Computed values

Formula, Symmetry, Case, expt., Theory, Remark, Highest-frequency Γ mode without LO–TO splitting [1/cm]
MgTi₆S₂, "P6̄2m, No. 189", -, -, PET-OMat-S (machine-learned potential), without LO-TO splitting, 407
C₂₀H₂₀F₆O₄PS₁₂, "P1̄, No. 2", external pressure of 1 GPa, -, rVV10, without LO-TO splitting, 3095
CoMoTi, "Imm2, No. 44", -, -, r2SCAN meta-GGA, without LO-TO splitting, 288
BiAgTe, "C2/c, No. 15", -, -, DFT (PBEsol), without LO-TO splitting, 159
CF3I, Cmce, at 1 GPa, -, r²SCAN+D3(BJ), without LO-TO splitting, 1174
PdRuSi, "P4/nmm, No. 129", -, -, SevenNet-0 (machine-learned potential), doubtful: it relaxed to a cell whose proportions differ from the given one's by over 8%; without LO-TO splitting, 351
Na₂CsAsSe₄, "I4̄2m, No. 121", -, -, r2SCAN meta-GGA, without LO-TO splitting, 290
rocksalt potassium bromide, "Fm3̄m, No. 225", under uniaxial strain of +3% in the [111] direction, "KBr (Fm-3m): highest zone-centre phonon = 115 cm⁻¹ (film, far-infrared transmission)", DFT (PBEsol), without LO-TO splitting, 112
PbMgSSe, "P6̄m2, No. 187", (0001) in-plane biaxial strain of +1.6%, -, DFT (PBEsol), without LO-TO splitting, 341
CdSiBr6, R-3, -, -, DFT (PBEsol), without LO-TO splitting, 307
W4AgRhAl6, P-3m1, -, -, PET-OMat-S (machine-learned potential), without LO-TO splitting, 549
AlIn₆P₂Sb₅, "R3m, No. 160", -, -, PET-MAD-S 1.6 (machine-learned potential), without LO-TO splitting, 423